Task: estimate the DFT (PBE) result for Bi₃TaO₇ (space group P1̄).
Answer: ΔH_f -1.80 eV/atom

Task: estimate the SevenNet-l3i5 (machine-learned potential) result for ZrW₂VSi₄ (space group Pm).
Answer: ΔH_f -0.35 eV/atom

Q: What does MACE-MPA-0 (machine-learned potential) give for MoPb₂ (space group I4/mmm)?
A: The ΔH_f is 0.65 eV/atom.

Q: What does DFT (PBE) give for PrFe₄Co₂P₆ (space group Cmcm)?
A: The ΔH_f is -0.42 eV/atom.

Task: estimate the PET-MAD-S 1.6+D3(BJ) (machine-learned potential) result for Bi3InS3Se3 (space group R3m).
Answer: ΔH_f -0.53 eV/atom

Task: estimate the PET-MAD-S 1.6 (machine-learned potential) result for Sc4InN5 (space group R-3m).
Answer: ΔH_f -1.77 eV/atom

Measurements on SiC (P63mc) find a formation enthalpy of -65.2 kJ/mol, or -0.338 eV/atom (6H, 298 K).
Q: What does DFT (PBE) give for 6H-SiC (space group P63mc) (started as P63mc)?
A: The ΔH_f is -0.24 eV/atom.

Q: What does DFT (PBEsol) give for Ag₂CuAl (space group C2/c)?
A: The ΔH_f is -0.08 eV/atom.

Q: What does r2SCAN meta-GGA give for MgLi₂ (space group Fd3̄m)?
A: The ΔH_f is 0.00 eV/atom.

Task: estimate the MS2 result for Hf₈C₃N₃ (space group Cm) (Cm ordering, 67% unlike pairs) (remark: doubtful: it includes the strain energy of another functional's geometry).
Answer: ΔH_f -1.24 eV/atom

Task: estimate the PET-OMat-S (machine-learned potential) result for Hf3VSi8 (space group C222).
Answer: ΔH_f -0.44 eV/atom

Task: estimate the r2SCAN meta-GGA result for PtSnV₂Se₈ (space group P3m1) (remark: doubtful: it includes the strain energy of another functional's geometry).
Answer: ΔH_f -0.59 eV/atom

Q: What does DFT-LDA give for In3GaTe4 (space group I422)?
A: The ΔH_f is -0.20 eV/atom.

Task: estimate the PET-OMat-S (machine-learned potential) result for Cs₄BiNbBr₁₂ (space group R3̄m).
Answer: ΔH_f -1.45 eV/atom

Task: estimate the DFT-LDA result for SnCdO₂ (space group P4mm) (remark: doubtful: it includes the strain energy of another functional's geometry).
Answer: ΔH_f -1.22 eV/atom

Q: What does DFT (PBEsol) give for Y₈O₈STe₃ (space group P4/mmm)?
A: The ΔH_f is -3.08 eV/atom.

Q: What does r2SCAN meta-GGA give for Ga4AsSb3 (space group Cm)?
A: The ΔH_f is -0.27 eV/atom.

When HfTiO4 (orthorhombic alpha-PbO2 type, disordered, Pbcn) is measured, the formation enthalpy is -3.513 eV/atom (powder, 298 K, oxide-melt solution calorimetry with tabulated oxide enthalpies).
Q: What does MACE-MPA-0+D3(BJ) (machine-learned potential) give for HfTiO₄ (space group P4/nbm) (P4/nbm before relaxation)?
A: The ΔH_f is -3.48 eV/atom.

Task: estimate the DFT-LDA result for Ta₃Si₅ (space group P4/mmm) (remark: doubtful: it includes the strain energy of another functional's geometry).
Answer: ΔH_f 0.04 eV/atom

Q: What does DFT (PBE) give for Y4Co9Si5 (space group R-3m)?
A: The ΔH_f is -0.64 eV/atom.

Q: What does DFT (PBE) give for SnGeSiN₄ (space group Pm) (remark: doubtful)?
A: The ΔH_f is -0.20 eV/atom.

Q: What does DFT (PBE) give for MgZnSn₂O₆ (space group R3)?
A: The ΔH_f is -1.77 eV/atom.

Task: estimate the MACE-MPA-0 (machine-learned potential) result for InGaO3 (space group Pnma).
Answer: ΔH_f -1.81 eV/atom

Task: estimate the DFT (PBE) result for Pb₂ZrTiO₆ (space group P4/mmm).
Answer: ΔH_f -2.35 eV/atom